1. K2Sr3Br8 (C2): r²SCAN calculated VBM–CBM gap 5.11 eV
2. Janus SnSeS (P3m1): HSE06 calculated VBM–CBM gap 1.62 eV; vs experiment: SnSeS (alloy, P-3m1): band gap = 1.59 eV (nanostructure, diffuse reflectance)
3. RbU3O9 (P6/mmm): r²SCAN calculated VBM–CBM gap 0.00 eV
4. La2(CN2)3 (R-3c): HSE06 calculated VBM–CBM gap 4.95 eV
5. scandium indium iridium fluoride (Sc8In7IrF48) (R-3): r²SCAN calculated VBM–CBM gap 2.98 eV
6. zinc beryllium telluride (ZnBeTe2) (P-4m2): HSE06 calculated VBM–CBM gap 2.46 eV
7. Mo-Ru-In compound MoRu6In5 (Cmmm): r²SCAN calculated VBM–CBM gap 0.00 eV
8. rubidium zinc arsenide (Rb2Zn5As4) (Cmcm): HSE06 calculated VBM–CBM gap 1.00 eV
9. Al54AsN53 (R3): HSE06 calculated VBM–CBM gap 4.55 eV
10. calcium tantalum oxide (Ca4Ta6O19) (I23): G0W0 with spin-orbit coupling calculated VBM–CBM gap 4.78 eV
11. plutonium scandium boride (PuScB4) (P6/mmm): r²SCAN calculated VBM–CBM gap 0.00 eV
12. ordered In0.5Ga0.5AlO3 (C2/c): DD-r2SCANH with spin-orbit coupling calculated VBM–CBM gap 5.06 eV
13. Ca12Bi7Ge12SbO48 (R-3): DD-r2SCANH with spin-orbit coupling calculated VBM–CBM gap 3.96 eV
14. Ag2ZrF7 (P21/c): HSE06 calculated VBM–CBM gap 0.58 eV
15. ordered HgTe0.75S0.25 (P-43m): HSE06 calculated VBM–CBM gap 0.00 eV
16. Si2Te (I-42m): HSE06 calculated VBM–CBM gap 0.10 eV
17. rubidium indium telluride (RbInTe) (Pnma): HSE06+D3 calculated VBM–CBM gap 1.13 eV
18. Y17Ir6AsO36 (P1): r2SCANh calculated VBM–CBM gap 3.23 eV
19. InTaO3 (C2/m): HSE06 calculated VBM–CBM gap 2.42 eV
20. ordered YTe0.8Se0.2 (I4/m): r2SCAN+rVV10 calculated VBM–CBM gap 0.00 eV
21. InSbS4 (P2/m): HSE06 calculated VBM–CBM gap 1.12 eV
22. silver magnesium aluminum oxide (Ag8MgAl7O16) (P-3m1): r2SCANh calculated VBM–CBM gap 0.00 eV
23. strontium niobium vanadium oxide (Sr24Nb15VO64) (R3m): r²SCAN calculated VBM–CBM gap 4.36 eV
24. silver zinc nickel oxide (AgZn7Ni8O16) (R-3m): r2SCAN+U calculated VBM–CBM gap 0.00 eV